Calculations on Si2TaW (space group P-6m2, #187) with DFT (PBEsol) yield a formation energy of -0.2 eV per atom.
With DFT (PBE), we obtain for MnP-type palladium monosilicide (+0.75% biaxial strain parallel to (001)) a longest distance from Si to its first shell of neighbours of 2.804 Å and a strain normal to the (001) plane of -0.793 %.
Calculations on ordered WS1.25Se0.75 (space group Pm, #6) (ordered, space group Pm, 25% unlike pairs) with hybrid DFT (HSE06) yield a computed band gap of 1.3 eV.
With GW (G0W0@LDA), we obtain for BrClH2Sr2 (space group P4mm, #99) (at a pressure of 4 GPa) a computed band gap of 5.6 eV.
Calculations on zinc-blende aluminum nitride (+2% biaxial strain parallel to (111)) with PW91 yield a hole mass (harmonic mean over directions) of 0.644 m_e, an energy relative to the unstrained cell of 12.17 meV/atom and a mean in-plane stress, positive in tension of 8.962 GPa.
Calculations on EuKSb3 (space group Fddd, #70) with PBE+U yield a volume of 35 Å³ per atom.
Calculations on Al2Ga3InSb6 (space group Cm, #8) with MACE-MPA-0 (machine-learned potential) (remark: without LO-TO splitting) yield a highest zone-center phonon of 289 cm⁻¹.
With DFT (r2SCAN), we obtain for NaLaZr2O6 (space group P4/mmm) (at 12 GPa) a computed smallest direct gap of 3.972 eV.
Calculations on ordered Sc0.4In0.4Al0.2N (space group C2/m, #12) (uniaxial strain ∥ [010]: +0.75%) with SCAN yield a computed band gap of 1.9 eV.
Calculations on La2MgO6Ti (space group R-3, #148) with DFT (PBEsol) yield a formation energy of -3.4 eV per atom.
Calculations on ordered Ga0.5In0.5P0.5Sb0.5 (space group R3m, #160) with MACE-MPA-0 (machine-learned potential) yield a volume of 28 Å³ per atom.
Calculations on Hf5CrN6 (space group P4/mmm) with MACE-MPA-0 (machine-learned potential) yield an elastic constant C44 of 85.01 GPa, a Poisson's ratio (Hill average) of 0.317, a longitudinal speed of sound in a polycrystal of 5.765 km/s, a transverse speed of sound in a polycrystal of 2.982 km/s and an elastic Debye temperature of 443.0 K.
Calculations on B8OsRu3 (space group Amm2, #38) with rev-vdW-DF2 (remark: doubtful: it includes the strain energy of another functional's geometry) yield a formation energy of -0.2 eV per atom.
Calculations on manganese bismuth (MnBi) (space group P63/mmc, #194) with SevenNet-l3i5 (machine-learned potential) yield a volume of 23 Å³ per atom. Experiment gives it a volume of 24.50 Å³/atom (diffraction).
Calculations on Hf3Sc (space group P63/mmc, #194) (uniaxial strain ∥ [0001]: -0.8%) with PET-OMAD-S (machine-learned potential) yield a volume of 22 Å³ per atom.
With HSE06@PBE, we obtain for ordered Ga0.75Al0.25N (space group Cm, #8) a computed smallest direct gap of 3.933 eV. When Ga0.75Al0.25N (alloy, P63mc) is measured, the band gap is 3.95 eV (film, 106 nm, 300 K, spectroscopic ellipsometry).
With DFT (r2SCAN), we obtain for zinc metastannate (ZnSnO3) (space group R32, #155) a computed smallest direct gap of 1.642 eV. As measured, ZnSnO3 (R-3) has a band gap of 3.7 eV (powder, optical absorption).
Calculations on ordered NbS1.5Se0.5 (space group P3m1, #156) with PET-OMAD-S (machine-learned potential) (remark: doubtful: it includes the strain energy of another functional's geometry) yield an energy relative to the P-6m2 order with 15% unlike pairs of -3.508 meV/atom.
With DFT (PBE), we obtain for CoHo8In3 (space group P63mc, #186) a formation energy of -0.4 eV per atom.
With DFT (PBE), we obtain for Pb6SSe2Te3 (space group C2, #5) a volume of 32 Å³ per atom.
Calculations on MgZn4O5 (space group Imm2) (-1.2% uniaxial strain along [010]) with rigid-ion Morse (force field) yield a volume of 12 Å³ per atom.
With DFT (PBE), we obtain for monoclinic yttria a volume of 14 Å³ per atom. When Y2O3 (Ia-3) is measured, the volume is 15.07 Å³/atom (298 K, diffraction).
Calculations on ordered CsBr0.5I0.5 (space group P4/mmm, #123) with DFT (PBEsol) yield a formation energy of -1.8 eV per atom.
Calculations on BiScO3 (space group P3m1) with SevenNet-0 (machine-learned potential) yield a lowest optical phonon at the zone centre (negative if imaginary) of 87.77 cm⁻¹.